SmPd2Ga2 in I4/mmm by r2SCAN meta-GGA (remark: 4f levels left out) -> calculated VBM–CBM gap 0.00 eV
monoclinic Sn<sub>3</sub>S<sub>2</sub>Br<sub>2</sub> in C2/m, #12 by HSE06 hybrid DFT -> calculated VBM–CBM gap 1.35 eV
cubic silver chromium selenide AgCr<sub>2</sub>Se<sub>4</sub> in Fd-3m, #227 by r2SCAN meta-GGA -> calculated VBM–CBM gap 0.00 eV
defect chalcopyrite Ga<sub>2</sub>ZnSe<sub>4</sub> in I-4, #82 by HSE06 hybrid DFT -> calculated VBM–CBM gap 2.57 eV [experiment: band gap 2.2 eV (defect chalcopyrite, 298 K, approximate)]
YAlCO in R-3m by HSE06 hybrid DFT -> calculated VBM–CBM gap 1.42 eV
trigonal neodymium platinum iodide NdPtI in P-3m1, #164 by HSE06 hybrid DFT (remark: 4f levels left out) -> calculated VBM–CBM gap 1.22 eV
tetragonal NaLi<sub>3</sub>N<sub>4</sub>H<sub>8</sub> in I-4, #82 by DD-RSH-CAM -> calculated VBM–CBM gap 6.79 eV
rhombohedral chromium tantalum oxide Cr<sub>2</sub>Ta<sub>2</sub>O<sub>11</sub> in R-3m, #166 by HSE06 hybrid DFT -> calculated VBM–CBM gap 3.15 eV
orthorhombic KPO<sub>3</sub> in Pnma, #62 by HSE06 hybrid DFT -> calculated VBM–CBM gap 6.69 eV
geikielite (MgTiO3) in R-3 by HSE06 hybrid DFT -> calculated VBM–CBM gap 5.31 eV [experiment: band gap 3.7 eV (298 K)]
V<sub>3</sub>K<sub>2</sub>O<sub>8</sub> fresnoite by HSE06 hybrid DFT -> calculated VBM–CBM gap 2.88 eV [experiment: optical gap 0.5 eV (in the basal plane, ab-plane reflectance with Kramers-Kronig analysis)]
CuGaTeSe in Cc by r2SCANh -> calculated VBM–CBM gap 1.28 eV [experiment: CuGaTeSe (I-42d): band gap 1.5 eV (film, optical transmittance and reflectance)]
RbSO2F (rubidium fluorosulfite) in P2_1/m, monoclinic by HSE06 hybrid DFT -> calculated VBM–CBM gap 5.52 eV
orthorhombic SrSi<sub>6</sub>N<sub>8</sub> in Imm2, #44 by HSE06 hybrid DFT -> calculated VBM–CBM gap 4.45 eV [experiment: band gap 3.6 eV (powder, diffuse reflectance edge)]
tetragonal Mg<sub>7</sub>Pt<sub>2</sub>Au<sub>2</sub> intermetallic in I4/mmm, #139 by r2SCAN meta-GGA -> calculated VBM–CBM gap 0.00 eV
orthorhombic HfGeS<sub>3</sub> in Pnma, #62 by HSE06 hybrid DFT -> calculated VBM–CBM gap 1.69 eV